Calculated properties

[HSE06 hybrid DFT] TiCuPtAl in F4̄3m, no. 216 (remark: without LO-TO splitting): maximum zone-center phonon frequency (no LO-TO splitting) = 290 cm⁻¹
[HSE06 hybrid DFT] Na₂CdSTe in P3m1, no. 156, under +3.38% shear between [11̄00] and [0001] (remark: without LO-TO splitting): maximum zone-center phonon frequency (no LO-TO splitting) = 249 cm⁻¹
[MACE-MPA-0 (machine-learned potential)] KCsS in P6₃/mmc, no. 194 (remark: without LO-TO splitting): maximum zone-center phonon frequency (no LO-TO splitting) = 153 cm⁻¹
[r2SCAN meta-GGA] RbGaSbH in P3m1 (remark: without LO-TO splitting): maximum zone-center phonon frequency (no LO-TO splitting) = 1611 cm⁻¹
[GGA-PBEsol] Li4NCl in R-3m, -0.5% biaxial strain in the (0001) plane (remark: without LO-TO splitting): maximum zone-center phonon frequency (no LO-TO splitting) = 616 cm⁻¹
[rVV10] SbBr₃ in P1̄, no. 2, at 3 gigapascals (remark: without LO-TO splitting): maximum zone-center phonon frequency (no LO-TO splitting) = 195 cm⁻¹
[PET-OMAD-S+D3(BJ) (machine-learned potential)] LiBa₂AgP₂ in P6̄m2, no. 187 (remark: without LO-TO splitting): maximum zone-center phonon frequency (no LO-TO splitting) = 377 cm⁻¹
[HSE06 hybrid DFT] CoTe₅ in P2/m, no. 10, at 1 gigapascals (remark: doubtful; without LO-TO splitting): maximum zone-center phonon frequency (no LO-TO splitting) = 240 cm⁻¹
[r2SCAN meta-GGA] Mg7S2Se2Te3 in C2/m (remark: without LO-TO splitting): maximum zone-center phonon frequency (no LO-TO splitting) = 304 cm⁻¹
[GGA-PBEsol] Sr₃Ga₂O₆ in I4/mmm, no. 139 (remark: without LO-TO splitting): maximum zone-center phonon frequency (no LO-TO splitting) = 640 cm⁻¹
[GGA-PBEsol] ordered AlAs₀.₄Sb₀.₆ in I4̄m2, no. 119, -2% (001) biaxial strain (remark: without LO-TO splitting): maximum zone-center phonon frequency (no LO-TO splitting) = 364 cm⁻¹
[HSE06 hybrid DFT] Ag₃AuTeSe in R3, no. 146, -0.8% (0001) biaxial strain (remark: without LO-TO splitting): maximum zone-center phonon frequency (no LO-TO splitting) = 199 cm⁻¹
[r2SCAN meta-GGA] VSe in P6₃/mmc, no. 194, -2.4% (0001) biaxial strain (remark: not the ground state; without LO-TO splitting): maximum zone-center phonon frequency (no LO-TO splitting) = 253 cm⁻¹
[PET-OMat-S (machine-learned potential)] In₆AlP₄As₃ in R3m, no. 160 (remark: without LO-TO splitting): maximum zone-center phonon frequency (no LO-TO splitting) = 345 cm⁻¹
[HSE06 hybrid DFT] Mn₂N in P6₃/mmc, no. 194, at 2 gigapascals (remark: without LO-TO splitting): maximum zone-center phonon frequency (no LO-TO splitting) = 640 cm⁻¹
[MACE-MPA-0 (machine-learned potential)] chalcostibite CuSbS₂ in Pnma, no. 62 (remark: without LO-TO splitting): maximum zone-center phonon frequency (no LO-TO splitting) = 300 cm⁻¹ [expt.: CuSbS2 (chalcostibite, Pnma): highest zone-centre phonon = 335 cm⁻¹ (film, Raman)]